{"formula": "1T-SnSSe", "xc": "r²SCAN+rVV10", "calculated smallest direct gap [eV]": 1.739}
{"formula": "magnesium thioaluminate", "sg": "No. 227", "expt.": "MgAl2S4 (Pnma): band gap = 4.33 eV (single crystal, 13 K, optical absorption)", "xc": "HSE06", "calculated smallest direct gap [eV]": 3.546}
{"formula": "K2HgO2", "sg": "I4/mmm", "case": "+0.5% uniaxial strain along [110]", "xc": "PBEsol", "calculated smallest direct gap [eV]": 2.187}
{"formula": "WMo3Se2Te6", "sg": "No. 156", "xc": "PBE", "calculated smallest direct gap [eV]": 0.378}
{"formula": "Mg2CdSn5Se8", "sg": "No. 6", "case": "(001) biaxial strain, ε∥ = +2.4%, ε⊥ = 0", "xc": "r2SCAN", "calculated smallest direct gap [eV]": 1.011}
{"formula": "zirconium silicate", "sg": "No. 26", "xc": "HSE06@PBE", "calculated smallest direct gap [eV]": 6.869}
{"formula": "RbGeBrI2", "sg": "No. 8", "xc": "PBEsol0", "calculated smallest direct gap [eV]": 1.939}
{"formula": "BaSrZr2O6", "sg": "No. 44", "case": "(010) biaxial strain, ε∥ = -3%, ε⊥ = 0", "xc": "HSE06@PBE", "calculated smallest direct gap [eV]": 5.681}
{"formula": "ordered Cd0.5Zn0.5S", "sg": "No. 160", "xc": "mBJ", "calculated smallest direct gap [eV]": 2.813}
{"formula": "Bi2Te2S", "sg": "No. 160", "expt.": "Bi2Te2S (R-3m): band gap = 0.22 eV (polycrystal, from the Seebeck coefficient against temperature)", "xc": "RPBE+D3", "calculated smallest direct gap [eV]": 0.790}
{"formula": "Sr2TiSnO6", "sg": "No. 123", "xc": "HSE06", "calculated smallest direct gap [eV]": 3.798}
{"formula": "wurtzite gallium phosphide", "sg": "No. 186", "expt.": "GaP (wurtzite, P63mc): band gap = 2.13 eV (nanostructure, 4 K)", "xc": "GW (G₀W₀@PBE)", "calculated smallest direct gap [eV]": 2.046}
{"formula": "galena (PbS)", "sg": "Fm-3m", "expt.": "smallest direct gap = 0.41 eV (rocksalt, 300 K, direct)", "xc": "GW (G₀W₀@PBE)", "calculated smallest direct gap [eV]": 0.592}
{"formula": "antifluorite sodium telluride", "case": "+0.8% uniaxial strain parallel to [111]", "xc": "PBE", "calculated smallest direct gap [eV]": 1.997}
{"formula": "Cs3ZnCl5", "sg": "No. 140", "case": "+1% uniaxial strain parallel to [100]", "xc": "HSE06@PBE", "calculated smallest direct gap [eV]": 5.851}
{"formula": "cesium bismuthide", "sg": "No. 225", "xc": "WC", "calculated smallest direct gap [eV]": 0.829}
{"formula": "cubic potassium aluminate", "case": "at the lattice parameters of RbAlO2", "xc": "HSE06@PBE", "calculated smallest direct gap [eV]": 4.548}
{"formula": "NaCl-type magnesium telluride", "case": "+1.5% (001) biaxial strain", "expt.": "unstrained MgTe (F-43m): band gap = 3.5 eV (quoted in the Experimental column of Table 1)", "xc": "HSE06@PBE", "calculated smallest direct gap [eV]": 2.944}
{"formula": "GaAl2As3", "sg": "Imm2", "xc": "PW91", "calculated smallest direct gap [eV]": 1.384}
{"formula": "Pb2SeSO6", "sg": "Pm", "case": "+2% biaxial strain in the (010) plane, other dimensions held", "xc": "PBE", "calculated smallest direct gap [eV]": 2.896}
{"formula": "Al4Br7", "sg": "No. 166", "case": "at the lattice parameters of In4Br7", "xc": "HSE06@PBE", "calculated smallest direct gap [eV]": 3.141}
{"formula": "NaNbO2S", "sg": "P4/mmm", "xc": "GW (G₀W₀@PBEsol)", "calculated smallest direct gap [eV]": 1.631}
{"formula": "BiSbI6", "case": "free-standing 2D crystal, uniaxial strain εxx = -2%, x ∥ shortest lattice vector", "xc": "HSE06", "calculated smallest direct gap [eV]": 3.030}
{"formula": "lead(II) oxide", "case": "free-standing 2D crystal, -3% in-plane uniaxial strain perpendicular to the shortest lattice vector", "xc": "HSE06@PBE", "calculated smallest direct gap [eV]": 3.563}
{"formula": "K4AgAuSbAs", "sg": "No. 8", "xc": "B3PW91", "calculated smallest direct gap [eV]": 2.139}
{"formula": "HfPtS4", "sg": "No. 10", "case": "+2% uniaxial strain parallel to [100]", "xc": "PBE+D3(BJ)", "calculated smallest direct gap [eV]": 0.932}
{"formula": "lithium tetrachloroaluminate", "case": "free-standing 2D crystal", "xc": "PBEsol", "calculated smallest direct gap [eV]": 4.597}
{"formula": "Tl3NbS2Se2", "sg": "No. 42", "xc": "HSE06@PBE", "calculated smallest direct gap [eV]": 2.394}
{"formula": "HfSSe", "sg": "No. 10", "case": "-3% (100) biaxial strain", "xc": "B3LYP", "calculated smallest direct gap [eV]": 1.467}
{"formula": "GeSi4", "sg": "C2/m", "xc": "PW91", "calculated smallest direct gap [eV]": 0.934}
{"formula": "monoclinic tungsten trioxide", "sg": "No. 14", "expt.": "smallest direct gap = 3.5 eV (direct optical gap, photoelectrochemical)", "xc": "PBE", "calculated smallest direct gap [eV]": 1.209}
{"formula": "zinc-blende aluminum phosphide", "expt.": "smallest direct gap = 3.56 eV (300 K)", "xc": "PBEsol", "calculated smallest direct gap [eV]": 3.152}